Calculated properties

[HSE06@PBE] InS (P-6m2), on the lattice of InSe: calculated lowest direct bandgap = 1.031 eV; vs experiment: unstrained InS (Pnnm): smallest direct gap 2.44 eV (single crystal, 300 K, optical measurements)
[PBE+D3(BJ)] β-GaSe (P63/mmc), +1.12% [1-100]/[0001] shear strain: orientationally averaged effective hole mass (harmonic average) = 0.216 m₀, total energy per atom referenced to zero strain = 0.091 meV per atom, shear stress σs = 0.111 GPa; vs experiment: unstrained GaSe (hexagonal, P63/mmc): hole mass 0.8 m_e (in the basal plane)